First-principles data

DFT-r2SCAN predicts that a neutral Ga-on-Au antisite defect (Ga_Au) (11-fold site) in Au8Ga2Sb (space group P-1) (33-atom cell, from the pure elements) has a ΔEf of 0.1 eV.
DFT (LDA) gives BiNbO4 (space group Cmc21) (remark: doubtful: it includes the strain energy of another functional's geometry) a ΔHf of -2.4 eV atom⁻¹.
DFT-PBEsol predicts that a (100) thin film of ZrMo4 (about 7 Å thick ({210} on the underlying cubic axes)) has a density of electronic states g(E) within roughly 0.2 eV on either side of the Fermi level of 0.919 states/eV per atom.
DFT-r2SCAN gives the (110) surface of RhNi3Si2 (space group Pmc21) (9.6 Å film) a workfunction of 4.7 eV.
vdW-DF-cx gives the (10-10) surface of Au2AgZn (space group R-3m) (8.4 Å film) (remark: doubtful: it includes the strain energy of another functional's geometry) a surface energy of 1.5 J m⁻².
PBEsol+DMFT predicts that the (010) FePd2Ni6 surface (space group C2/m) (3.6 Å film) has a largest screened d-shell local moment in the paramagnetic phase of 2.847 μB and a maximum instantaneous local moment of a d shell of 2.926 μB.
DFT-PBEsol predicts that the (11-20) ordered MnAs0.5Sb0.5 surface (space group P-6m2) (5.6 Å film) has a surface energy of 1.3 J m⁻².
sX-LDA gives the (010) CuSnBiTe3 surface (space group P21/m) (8.5 Å film) (remark: doubtful: this k-mesh is coarse for a metal) an EA of 4.1 eV.
DFT-HSE06 predicts that a neutral Ru vacancy (V_Ru) (next to 1 Ag, 9 Al and 4 Ru) in Ru2NiAgAl6 (space group Amm2) (30-atom cell) has a density of electronic states g(E) within roughly 0.4 eV on either side of the Fermi level of 0.196 states/eV per atom.
PET-OMat-S (machine-learned potential) predicts that the (10-10) Y3PtIn5 surface (space group P-62m) (12.8 Å film) has a surface energy of 0.9 J m⁻².
PET-MAD-S 1.6+D3(BJ) (machine-learned potential) gives an atomically thin sheet of ordered MgBr0.5I1.5 (space group Pm) (1 layer) a cleavage energy Ecl of 0.2 J m⁻².
r2SCAN+D3(BJ) predicts that a neutral Sb vacancy (V_Sb) in LaPtSbO6 (space group P312) (54-atom cell, from the pure elements) has a ΔEf of 11.0 eV.
GAM gives the (11-20) CdCN2 surface (space group R-3m) (8.8 Å film) an EA of 2.8 eV.
DFT-PBEsol predicts that Yb4Rh7As6 (space group Im-3m) has a lattice parameter a of 8.252 Å. Measurements on it find a = 8.254 Å (X-ray diffraction).
GAM predicts that the (010) SnGeSi surface (space group Imma) (8.4 Å film, hydrogen-capped) has an ionization energy of 3.9 eV.
DFT-HSE06 predicts that a Mo-on-Ta substitution (Mo_Ta) (site 3 of 3) in VTaC2 (space group P3) (1 in 9) (remark: doubtful: it includes the strain energy of another functional's geometry) has a substitution energy E_sub of 0.6 eV.
SevenNet-l3i5 (machine-learned potential) predicts that the (010) surface of Sc3GaAlN5 (space group Imm2) (4.4 Å film) has a surface energy of 0.9 J m⁻².
DFT-r2SCAN predicts that AgAuGa2Se4 (space group I-4) has a calculated widest band gap in the vicinity of the Fermi level of 0.234 eV and a calculated electronic gap between occupied and empty levels of 0.234 eV.
DFT-r2SCAN predicts that a Pb-on-Ge substitution (Pb_Ge) in TaGe2 (space group P3212) (1 in 18) has a lattice parameter a of 5.013 Å, a lattice parameter c of 6.792 Å, a ⟨d⟩ from the doped site to its 10 NNs of 2.892 Å and an atomic volume change ΔΩ/Ω0 of 2.497 %.
WC predicts that LaCoIr (space group Imma) has a density of electronic states g(E) within roughly 0.4 eV on either side of the Fermi level of 1.247 states/eV per atom.
DFT-r2SCAN predicts that a neutral Te vacancy (V_Te) (site 2 of 5) in ordered Mg0.2Hg0.8Te (space group Cm) (30-atom cell) has a mean outward relaxation of the nearest neighbours around the defect of -0.206 Å and a maximum host-atom displacement of 2.551 Å.
optPBE-vdW gives PbGe5Se6 (space group P-62m) (remark: doubtful: it includes the strain energy of another functional's geometry) a ΔHf of -0.1 eV atom⁻¹.
DFT-HSE06 predicts that Bi substituting for Sb in Ag3SbSe3 (space group R-3) (1 in 4) has a lattice parameter a of 7.528 Å, a lattice parameter c of 21.15 Å, a ⟨d⟩ from the doped site to its 6 NNs of 2.951 Å and an atomic volume change ΔΩ/Ω0 of 0.633 %.
PBEsol+SOC predicts that the (10-10) Ru3Co surface (space group P63/mmc) (9.1 Å film) has a net spin moment of 0.2 Bohr magnetons per atom.